First-principles data

D03 Cu3Al, W atom occupying a Cu lattice site (next to 4 Al and 4 Cu), substituted fraction x = 1/24 / r²SCAN+D3(BJ)-ATM / average DOS within approximately ±0.4 eV of the Fermi level: 0.347 states/eV per atom
ScZrTe (P4/nmm, No. 129) / r²SCAN+SOC (remark: doubtful: it includes the strain energy of another functional's geometry) / enthalpy of formation: -0.8 eV atom⁻¹
Pt3Ag (R-3m, No. 166) / DFT-PBEsol / mean atomic volume: 15 Å³/atom; vs observed: Pt3Ag (Pm-3m): volume 14.83 Å³/atom (diffraction)
ordered Ga0.2Al0.8As (I-4m2, No. 119) / vdW-DF3-opt2 (remark: doubtful: it includes the strain energy of another functional's geometry) / enthalpy of formation: -0.5 eV atom⁻¹
LaIr2GeSi (I4mm) / PET-OMAD-S (machine-learned potential) / compression modulus: 148 GPa
WMoPtAl9 (P312, No. 149), neutral Al vacancy (site 2 of 4), cell size N_atoms = 36 / optPBE-vdW / average DOS within approximately ±0.4 eV of the Fermi level: 0.483 states/eV per atom
ScGe3 (Cmcm), (001) surface, 9.5 Å film / DFT-HSE06 (remark: doubtful: it includes the strain energy of another functional's geometry) / surface energy σ: 1.1 J m⁻²
Sr2ScCuO6 (Fm-3m, No. 225) / DFT-PBEsol / enthalpy of formation: -2.2 eV atom⁻¹
Nb5CrRuPd (Pmm2, No. 25) / DFT-PBEsol / average distance from Nb to its 14 nearest neighbors: 2.932 Å
AsP3 (R3), neutral As interstitial, 36-atom cell, P-rich / DFT-HSE06 (remark: doubtful: it includes the strain energy of another functional's geometry) / formation energy: 2.3 eV
strontium metatantalate (P-31m, No. 162), (10-11)-oriented surface, 10.4 Å thick film / DFT-HSE06 / computed band gap: 6.0 eV; vs observed: bulk SrTa2O6 (phase not stated): band gap 4.4 eV (powder)
Ca3MgO12 (C2) / DFT-r2SCAN / reciprocal of the direction-averaged inverse hole effective mass: 2.385 mₑ / ΔH_mix relative to CaO3 (Aea2) and MgO3 (Aea2): -6.226 meV/atom